Simulation summary

hybrid DFT (HSE06) predicts that InSe in Pnnm has a calculated minimum direct band gap of 1.86 eV and a calculated band-gap energy (incl. SOC) of 1.26 eV. When InSe (phase not stated) is measured, the band gap is 1.26 eV. When InSe (rhombohedral, R3m) is measured, the smallest direct gap is 1.35 eV.
hybrid DFT (HSE06) predicts that ZnRe2O8 in P-3m1 has a calculated minimum direct band gap of 5.71 eV.
r²SCANh predicts that MgHg3Te4 in P-43m has a calculated minimum direct band gap of 0.81 eV, a calculated density of 6.79 g/cm^3 and a signed distance to the hull of all other phases (positive above) of 11 meV per atom.
hybrid DFT (HSE06) gives luzonite-type InGa3As4 a calculated minimum direct band gap of 1.00 eV and a calculated band-gap energy (incl. SOC) of 0.88 eV. Experimentally, In0.25Ga0.75As (alloy, F-43m) has a band gap of 1.18 eV (film, strained on GaAs, optical measurement).
hybrid DFT (HSE06) gives K2ThTi2O7 in Cmc21 a calculated minimum direct band gap of 4.30 eV and a calculated band-gap energy (incl. SOC) of 4.28 eV.
r²SCAN+U gives CuTcO4 in Fd-3m a calculated minimum direct band gap of 2.06 eV.
hybrid DFT (HSE06) predicts that langasite-type La3Ga5SnO14 has a calculated minimum direct band gap of 5.30 eV, a calculated band-gap energy (incl. SOC) of 5.18 eV, a calculated density of 6.00 g/cm^3 and a signed distance to the hull of all other phases (positive above) of -8 meV per atom. When it is measured, the band gap is 4.6 eV (UV-vis absorption edge).
HSEsol predicts that Na4Mg5Al2SiP8 in P1 has a calculated minimum direct band gap of 2.39 eV, a calculated density of 2.20 g/cm^3 and a signed distance to the hull of all other phases (positive above) of -12 meV per atom.
DFT (r2SCAN) gives SiC in P63/mmc a calculated minimum direct band gap of 3.26 eV. When SiC (cubic, F-43m) is measured, the smallest direct gap is 6.0 eV (300 K).
hybrid DFT (HSE06) gives β-Y2Si2O7 in C2/m a calculated minimum direct band gap of 6.62 eV, a calculated band-gap energy (incl. SOC) of 6.62 eV, a calculated density of 4.01 g/cm^3 and a signed distance to the hull of all other phases (positive above) of -21 meV per atom. Experimentally, Y2Si2O7 (C2/m) has a density of 4.05 g/cm³ (keiviite, monoclinic, thortveitite group).
hybrid DFT (HSE06) gives AgPN2 in I-42d a calculated minimum direct band gap of 4.17 eV, a calculated band-gap energy (incl. SOC) of 3.31 eV, a calculated density of 6.30 g/cm^3 and a signed distance to the hull of all other phases (positive above) of 144 meV per atom.
hybrid DFT (HSE06) gives Cs2Cu2HgSeS2 in Cmcm a calculated minimum direct band gap of 1.01 eV.
hybrid DFT (HSE06) predicts that LiInHfZrS6 in C2/c has a calculated minimum direct band gap of 2.19 eV.
PBE0 predicts that chalcopyrite AgInS2 has a calculated minimum direct band gap of 2.17 eV, a calculated density of 4.81 g/cm^3 and a signed distance to the hull of all other phases (positive above) of -63 meV per atom. In experiments on it, the band gap is 1.9 eV (chalcopyrite, 298 K, low-temperature form) and the density is 4.97 g/cm³ (chalcopyrite).
hybrid DFT (HSE06) gives chalcopyrite MgSiAs2 a calculated minimum direct band gap of 1.82 eV, a calculated band-gap energy (incl. SOC) of 1.77 eV, a calculated density of 3.59 g/cm^3 and a signed distance to the hull of all other phases (positive above) of -13 meV per atom. Experiment gives it a band gap of 1.83 eV.
hybrid DFT (HSE06) gives Cs2RbLuH6 in Amm2 a calculated minimum direct band gap of 3.51 eV and a calculated band-gap energy (incl. SOC) of 3.20 eV.